DFT results

## CuIn$_{2}$PSe$_{2}$ [I-4m2]
HSE06+D3 results
computed band gap: 0.96 eV

## CaTi4N6 [C2/m]
hybrid DFT (HSE06) results
computed band gap: 1.15 eV

## BaZn2As2 [P-3m1]
hybrid DFT (HSE06) results
computed band gap: 0.94 eV
observed: BaZn2As2 (tetragonal ThCr2Si2-type (beta), I4/mmm): band gap 0.23 eV (ceramic, four-probe dc conductivity)

## Sr$_{15}$CaCu$_{8}$Ir$_{8}$O$_{48}$ [I-4]
r²SCAN+U results
computed band gap: 0.47 eV

## La$_{3}$Ag$_{3}$Sb$_{4}$ [I-43d]
evGW0 results
computed band gap: 0.91 eV

## PtSnS [P213]
hybrid DFT (HSE06) results
computed band gap: 1.13 eV

## Bi2CoFeO6 [P4mm]
hybrid DFT (HSE06) results
computed band gap: 2.67 eV

## Ta$_{2}$O$_{5}$ [Pmmn]
DD-r²SCANH with spin-orbit coupling results
computed band gap: 4.68 eV
observed: Ta2O5 (phase not stated): band gap 3.9 eV

## SiTe [R3m]
hybrid DFT (HSE06) results
computed band gap: 0.15 eV
observed: SiTe (amorphous): optical gap 1.24 eV (mobility edge to mobility edge transition, pump-probe reflectivity)

## Ca$_{35}$WN$_{12}$Te$_{18}$ [P1]
r²SCANh results
computed band gap: 1.38 eV

## TlNdTe$_{4}$ [P4/nbm]
hybrid DFT (HSE06) results
remark: 4f levels left out
computed band gap: 0.58 eV

## Sr2PdSn6 [Cmce]
DFT (r2SCAN) results
computed band gap: 0.00 eV